Simulation summary

La2CoNiSe6 (No. 148) by PET-OMat-S (machine-learned potential) => formation energy -1.03 eV/atom
RbLi2SbBr6 (No. 148), (0001) biaxial strain, ε∥ = +1.6%, ε⊥ = 0 by PBEsol => lowest optical phonon at the zone centre (negative if imaginary) 38.24 cm⁻¹
Al7P2As3Sb2 (No. 160), (10-10) in-plane biaxial strain of -1.5% by PBE0-1/3 => computed band gap 1.87 eV
chalcopyrite magnesium silicon nitride (No. 122) by PBEsol => computed band gap 3.36 eV [observed: MgSiN2 (wurtzite-type superstructure, orthorhombic, Pna21): band gap = 5.6 eV (powder, X-ray absorption and emission spectroscopy)]
MgTaN2 (R-3m) by PBEsol => elastic constant C13 105.4 GPa, elastic constant C33 430.0 GPa, elastic constant C44 133.8 GPa, Drude plasma energy (mean over directions) 5.624 eV, Drude plasma energy (in the basal plane) 6.553 eV, Drude plasma energy (along c) 2.998 eV
Mg2SSe (No. 166), (0001) in-plane biaxial strain of -1% by GW (G0W0 from PBE) => computed band gap 3.24 eV
Mg5HgO6 (C2/m) by PBEsol => formation energy -2.27 eV/atom
Ti2NbMoN2 (No. 44), in the unit cell of Ti2VMoN2 by PBEsol => resistivity at 300 K 65.9 μΩ cm
Rb2NaNbSe4 (I-42m) by PBEsol (remark: without LO-TO splitting) => highest zone-center phonon 307 cm-1
HgZn5S4Te2 (No. 146), sheared by +4.5% between the [11-20] and [0001] axes by HSE06 => computed smallest direct gap 1.513 eV, energy relative to the unstrained cell 3.343 meV/atom, shear stress 0.998 GPa
ScTiP (P4/nmm) by TPSS => volume 16.5 Å³/atom
LaAgGaIn (No. 216) by PBEsol => lowest optical phonon at the zone centre (negative if imaginary) 96.50 cm⁻¹
NiCuBi2 (No. 164) by PET-OMat-S (machine-learned potential) => elastic constant C44 38.10 GPa, Poisson's ratio (Hill average) 0.306, longitudinal speed of sound in a polycrystal 3.317 km/s, transverse speed of sound in a polycrystal 1.753 km/s, elastic Debye temperature 212.4 K
HfZrRh2P2 (No. 160) by PBEsol => lowest optical phonon at the zone centre (negative if imaginary) 92.66 cm⁻¹, mean electronic relative permittivity 15.88, long-wavelength refractive index (mean over directions) 3.985
TaNiCo4 (No. 216) by r2SCAN (remark: doubtful) => shear modulus (Hill average) 80.82 GPa, Young's modulus (Hill average) 215.3 GPa, elastic constant C11 308.6 GPa, elastic constant C12 165.8 GPa, elastic constant C44 87.78 GPa, Poisson's ratio (Hill average) 0.332
spinel cadmium gallium oxide by r2SCAN => static dielectric constant 11.0
Ta4CuGa (I422) by PET-OMat-S (machine-learned potential) => shear modulus (Hill average) 92.21 GPa, Young's modulus (Hill average) 237.9 GPa, elastic constant C11 300.5 GPa, elastic constant C12 155.1 GPa, elastic constant C13 122.6 GPa, elastic constant C33 297.5 GPa
Cd9InSb2 (No. 164) by SOGGA11 => density of states within about 0.4 eV of the Fermi level 0.355 states/eV per atom
MoCuPt (No. 107) by PBEsol => resistivity at 300 K 13.9 μΩ cm
KTlO2 (No. 166) by B3LYP => computed band gap 2.28 eV
D019 Mn3Ge, (0001) in-plane biaxial strain of +1.6% by LDA+SOC => density of states within about 0.2 eV of the Fermi level 1.645 states/eV per atom, largest spin moment on one atom 2.587 μB, largest orbital moment on one atom, in size 0.016 μB [observed: unstrained Mn3Ge (D0_19, P63/mmc): ordered moment = 2.4 μB (for Mn, 77 K, composition Mn3.4Ge)]
SrCaIn4O8 (No. 216) by r2SCAN+D3(BJ)-ATM => volume 14.6 Å³/atom
TiSi4TaC6 (No. 156), (10-10) in-plane biaxial strain of +1.2% by r2SCAN => lattice constant c 16.07 Å, density 4.909 g/cm³, mean distance to the nearest neighbour 1.928 Å, shortest distance from C to its first shell of neighbours 1.878 Å, longest distance from C to its first shell of neighbours 2.169 Å, strain normal to the (10-10) plane -0.582 %
Hf2TiS6 (No. 148) by HSE03 => computed band gap 1.18 eV
rock-salt baria by HSE06+BSE => refractive index at 589 nm with excitons 2.165 [observed: refractive index = 1.98 (at 589 nm, made by fusion)]
KTaO3 (R-3) by r2SCAN => volume 15.2 Å³/atom [observed: KTaO3 (Pm-3m): volume = 12.69 Å³/atom (298 K, diffraction)]
Zn2Cd2SeS2Te (Cm) by HSE06 => formation energy -0.75 eV/atom
Lu2IrNi3 (R-3m), on the lattice of Sc2IrNi3 by SevenNet-0 (machine-learned potential) (remark: without LO-TO splitting) => highest zone-center phonon 300 cm-1
Ag2TaAsO6 (No. 2) by HISS => computed smallest direct gap 4.261 eV
KY2NbO6 (No. 12) by r2SCAN+D3(BJ) (remark: doubtful: it includes the strain energy of another functional's geometry) => formation energy -3.36 eV/atom
TiSnS2Se2 (No. 6) by HSE06+D3(BJ) (remark: without LO-TO splitting) => highest zone-center phonon 361 cm-1
CuIrS2 (No. 11) by GW (G0W0 from r2SCAN) => computed band gap 1.59 eV